Simulation summary

With PET-OMat-S+D3(BJ) (machine-learned potential), we obtain for triclinic In2GaAl3P2N4 [P1] (+3.6% isotropic strain within the (001) plane) an atomic volume of 15.5 Å^3/atom.
Calculations on trigonal HgZn3S3Se [P3m1] with DFT-r2SCAN yield an atomic volume of 21.8 Å^3/atom.
Calculations on trigonal WPd2NiSi2 [P3m1] with PET-OMat-S (machine-learned potential) yield an atomic volume of 13.7 Å^3/atom.
Calculations on monoclinic AuCuPb4Sn4 [C2] with DFT-PBE yield an atomic volume of 27.4 Å^3/atom.
Calculations on rhombohedral MoCoSi4 [R-3m] with PET-OMat-S (machine-learned potential) yield an atomic volume of 14.3 Å^3/atom.
Calculations on tetragonal WNb3 [P4/mmm] with LAK yield an atomic volume of 18.3 Å^3/atom.
Calculations on CuPt-ordered GaAlAs2 (uniaxially strained by -3% along [0001]) with GFN1-xTB (tight binding) yield an atomic volume of 22.5 Å^3/atom.
Calculations on cubic GeTe [Fm-3m] with DFT-PBEsol yield an atomic volume of 25.7 Å^3/atom. In the lab, it shows a volume of 27.27 Å³/atom (diffraction).
With DFT-PBEsol, we obtain for rhombohedral NiCu3 [R-3m] an atomic volume of 11.0 Å^3/atom.
With PET-OMAD-S (machine-learned potential), we obtain for cubic BaTaO3 [Pm-3m] an atomic volume of 13.5 Å^3/atom.
With SevenNet-l3i5 (machine-learned potential), we obtain for orthorhombic KCuH2O2 [Amm2] an atomic volume of 12.4 Å^3/atom.
Calculations on tetragonal Sc4InN5 [I4/mmm] with DFT-PBE yield an atomic volume of 11.9 Å^3/atom.
With DFT-PBEsol, we obtain for tetragonal VHfZrNbO8 [I-4] (pressurized to 4.5 GPa) an atomic volume of 10.4 Å^3/atom.
Calculations on cubic ZrOTe [F-43m] with DFT-r2SCAN yield an atomic volume of 21.5 Å^3/atom.
With DFT-PBEsol, we obtain for trigonal InGa2P3 [P3m1] an atomic volume of 21.8 Å^3/atom.
With DFT-PBE, we obtain for InGa2P2As [Imm2] an atomic volume of 23.8 Å^3/atom.